According to BLYP, c-boron arsenide (ε$_{biax}$ = -1.6% in the (111) plane) has an electron effective mass of 0.32 electron masses.
According to PBEsol+D3, Cd3STe2 in I-4m2 has an electron effective mass of 0.07 electron masses.
At the WC level, potassium tetrabromopalladate(II) in P4/mmm (+2% strain applied along the [001] axis) shows an electron effective mass of 0.77 electron masses.
According to PBE, rutile SnO2 in P42/mnm (at 6 GPa) has an electron effective mass of 0.20 electron masses. Experiment gives SnO2 (P42/mnm) at ambient pressure an electron mass of 0.3 m_e (density-of-states).
At the LDA level, ZnMgSSe in P3m1 (at 6 GPa) shows an electron effective mass of 0.18 electron masses.
According to LDA, zinc-blende gallium phosphide in F$\bar{4}$3m has an electron effective mass of 0.31 electron masses. Experiment gives it an electron mass of 0.35 m_e (zincblende, X minimum).
At the PBEsol level, W$_2$CaSrO$_8$ in I$\bar{4}$ (remark: doubtful) shows an electron effective mass of 3.28 electron masses.
At the rSCAN level, TiSiC2 in P-4m2 (-2% biaxial strain in the (110) plane) shows an electron effective mass of 0.53 electron masses.
According to BLYP, AlScN$_2$ in R3m (uniaxial strain ∥ [1$\bar{1}$00]: +1.6%, transverse dimensions constant) (remark: doubtful: the k-points may have missed a band edge, or a crossing of bands) has an electron effective mass of 1.73 electron masses.
According to PBEsol, ZnCd$_2$Se$_3$ in I$\bar{4}$m2 has an electron effective mass of 0.06 electron masses.
At the PBEsol level, zinc-blende indium phosphide (uniaxial strain ∥ [110]: +2.4%, transverse dimensions constant) shows an electron effective mass of 0.04 electron masses. In experiments on unstrained InP (cubic, F-43m), the electron mass is 0.08 m_e.
At the r2SCAN+D4 level, In2AlN3 in Imm2 (on the lattice of Ga2AlN3) shows an electron effective mass of 0.21 electron masses.
At the PBEsol level, lead chloride in Fm$\bar{3}$m (lattice fixed to that of BaCl$_2$) shows an electron effective mass of 0.50 electron masses.
At the PBE level, wurtzite zinc sulfide in P6$_3$mc shows an electron effective mass of 0.18 electron masses. As measured, it has an electron mass of 0.28 m_e (experimental value quoted from Madelung's 1992 compilation).
At the revPBE level, Zn$_2$MgS$_3$ in I$\bar{4}$m2 (lattice fixed to that of CdZn$_2$S$_3$) shows an electron effective mass of 0.21 electron masses.
According to PBE, ZnMgO$_2$ in P$\bar{6}$m2 (ε$_{biax}$ = -3% in the (0001) plane) has an electron effective mass of 0.25 electron masses.